According to DFT (PBEsol), V2Cs4S5 (Cm, no. 8) has a V/N of 39.8 Å³/atom.
At the r²SCAN+D3(BJ) level, Na5PF2 (P4/mmm) (at 12 GPa) shows a V/N of 14.6 Å³/atom.
At the PET-MAD-S 1.6 (machine-learned potential) level, CdMg5Te6 (C2) (+1% uniaxial strain along [010]) shows a V/N of 27.3 Å³/atom.
At the PET-OMAD-S (machine-learned potential) level, Ge3Sn3N8 (P-6, no. 174) (at 10 GPa) shows a V/N of 13.0 Å³/atom.
According to PET-OMAD-S (machine-learned potential), LaNbO4 (I41/a) (+1.5% biaxial strain in the (001) plane) has a V/N of 14.3 Å³/atom. As measured, unstrained LaNbO4 (C2/c) has a volume of 13.85 Å³/atom (diffraction).
According to PBE+D3(BJ), Zr2S3Se (P3m1, no. 156) has a V/N of 22.8 Å³/atom.
According to SevenNet-l3i5 (machine-learned potential), SrTi2HfO6 (R32) has a V/N of 11.8 Å³/atom.
At the DFT (r2SCAN) level, Cu2Al3 (P-3m1) shows a V/N of 14.5 Å³/atom.
At the DFT (PBE) level, Zr3HfO8 (Immm, no. 71) shows a V/N of 13.0 Å³/atom.
According to DFT (PBE), Ag2YTm (Fm-3m, no. 225) (-0.75% biaxial strain in the (111) plane) has a V/N of 24.0 Å³/atom.
At the Stillinger-Weber (force field) level, HgCdSTe (P3m1, no. 156) (-0.5% biaxial strain in the (0001) plane) shows a V/N of 28.9 Å³/atom.
At the PET-MAD-S 1.6 (machine-learned potential) level, tetragonal WSi2 (I4/mmm) (-3.6% biaxial strain in the (001) plane) shows a V/N of 12.6 Å³/atom. Experiment gives unstrained WSi2 (I4/mmm) a volume of 13.48 Å³/atom (diffraction).
According to DFT (PBEsol), Mo3WN2 (Imm2, no. 44) has a V/N of 11.9 Å³/atom.
At the PET-OMat-S (machine-learned potential) level, cobalt monosilicide (CoSi) (F-43m, no. 216) shows a V/N of 16.4 Å³/atom.
At the PET-OMat-S (machine-learned potential) level, RuNi (R-3m, no. 166) shows a V/N of 12.5 Å³/atom.
At the DFT (PBEsol) level, CsCl-type rubidium bromide (Pm-3m, no. 221) shows a V/N of 34.1 Å³/atom. In the lab, RbBr (Fm-3m) shows a volume of 40.65 Å³/atom (diffraction).
According to PBE+U, W2Fe2Ca3O12 (Pm, no. 6) has a V/N of 12.4 Å³/atom.
According to PW91, TaGe (P6_3/mmc, no. 194) has a V/N of 22.2 Å³/atom.
According to DFT (r2SCAN), AlGa2As3 (P3m1, no. 156) has a V/N of 22.8 Å³/atom.
At the DFT (PBE) level, CaF2-type platinum dialuminide shows a V/N of 17.5 Å³/atom. When it is measured, the volume is 17.20 Å³/atom (diffraction).
According to BLYP, Ru3MoHf2Si3 (Amm2, no. 38) has a V/N of 15.9 Å³/atom.
According to DFT (PBEsol), GeTiO4 (Cmmm) has a V/N of 9.9 Å³/atom.
At the DFT (PBEsol) level, PdZrSi2 (Pmn2_1, no. 31) (-1% uniaxial strain along [001]) shows a V/N of 15.3 Å³/atom.
According to SevenNet-l3i5 (machine-learned potential), ScBiAu2O4 (P-3m1, no. 164) (+1.5% biaxial strain in the (0001) plane) has a V/N of 16.7 Å³/atom.